First-principles data

[DFT-PBE] ZrW₈Al in R3m: cell volume per atom = 17 Å³ per atom
[DFT-r2SCAN] NaLi₂Mg₂H₇ in I4/mmm: cell volume per atom = 10 Å³ per atom
[DFT-r2SCAN] UW₂C₂ in P-3m1: cell volume per atom = 13 Å³ per atom; vs observed: UW2C2 (P4/m): volume 10.87 Å³/atom (diffraction)
[DFT-r2SCAN] Zr₂RuAl₃ in P6₃/mmc: cell volume per atom = 17 Å³ per atom